Computed values

compound & symmetry & case & observed & functional & remark & result \\
\hline
ordered In0.4Ga0.6P & C2, No. 5 & - & In0.4Ga0.6P (alloy, F-43m): band gap = 1.85 eV (approximate; 30-35 nm film made by In ion implantation of GaP(111) and annealing) & DFT (PBEsol) & - & calculated max. energy gap near EF 1.217 eV; calculated E_LUMO − E_HOMO 1.217 eV \\
15R-silicon carbide & R3m, No. 160 & Au(Si) defect (site 2 of 5), 1 in every 20 substituted & undoped SiC (15R, R3m): band gap = 3.0 eV (indirect) & MS1 & - & calculated max. energy gap near EF 0.505 eV; calculated E_LUMO − E_HOMO 0.000 eV \\
rock-salt barium polonide & - & Sr(Ba) defect, 1 in every 16 substituted & - & r2SCAN meta-GGA & - & calculated max. energy gap near EF 1.833 eV; calculated E_LUMO − E_HOMO 1.833 eV \\
ordered Ga0.4Al0.6N & R3m, No. 160 & neutral V(N) defect (site 3 of 5), supercell size: 40 atoms & Ga0.4Al0.6N (alloy, wurtzite, P63mc): band gap = 4.72 eV (film, 295 K, optical transmission) & DD-RSH-CAM & doubtful: the k-mesh, or the interpolation on it, may be too coarse & calculated max. energy gap near EF 2.090 eV; net spin magnetisation per cell 0.500 Bohr magnetons; maximum spin magnetic moment on a single atom 0.072 Bohr magnetons \\
wadsleyite-type zinc silicate & - & In(Si) defect, 1 in every 4 substituted & undoped Zn2SiO4 (willemite, R-3): band gap = 5.4 eV & r2SCAN meta-GGA & - & calculated max. energy gap near EF 2.416 eV; calculated E_LUMO − E_HOMO 0.000 eV \\
O5 Pb3 Ti1 & P21, No. 4 & Al(Pb) defect (site 2 of 3), 1 in every 12 substituted & - & DFT (PBEsol) & - & calculated max. energy gap near EF 1.465 eV; calculated E_LUMO − E_HOMO 0.130 eV \\
1T-SnSe2 & P-3m1 & Hf substituting for Sn, 5.56% Hf & undoped SnSe2 (1T layered hexagonal (trigonal), P-3m1): band gap = 1.0 eV (optical absorption) & r²SCAN+D3(BJ) & - & calculated max. energy gap near EF 0.834 eV; calculated E_LUMO − E_HOMO 0.834 eV \\
PbSnSSe & P21/m & - & - & HSE06 hybrid DFT & doubtful: the cell's symmetry or starting geometry may have kept it from a lower structure & calculated max. energy gap near EF 0.909 eV; calculated E_LUMO − E_HOMO 0.909 eV \\
Al1 Ge2 O6 Ta1 & - & Bi(Ge) defect in a sheet, 1 in every 6 substituted & - & HSE12 & - & calculated max. energy gap near EF 2.690 eV; calculated E_LUMO − E_HOMO 1.427 eV; net spin magnetisation per cell 1 Bohr magnetons; maximum spin magnetic moment on a single atom 0.329 Bohr magnetons \\
Al2 Ga1 N3 & P31m, No. 157 & P(N) defect (next to 2 Al and 2 Ga), 1 in every 18 substituted & Al2 Ga1 N3 (alloy, P63mc): band gap = 4.87 eV (film, optical transmittance and reflectance) & HSE06 hybrid DFT & - & calculated max. energy gap near EF 3.737 eV; calculated E_LUMO − E_HOMO 3.737 eV \\
Sn4SSe7 & - & Cl substituting for Se (site 7 of 7) in a sheet, 1 in 21 & - & DFT (PBEsol) & - & calculated max. energy gap near EF 0.724 eV; calculated E_LUMO − E_HOMO 0.000 eV \\
Ga3 In3 O12 W1 & R3, No. 146 & - & - & DD-r²SCANH & - & calculated max. energy gap near EF 4.671 eV; calculated E_LUMO − E_HOMO 4.671 eV \\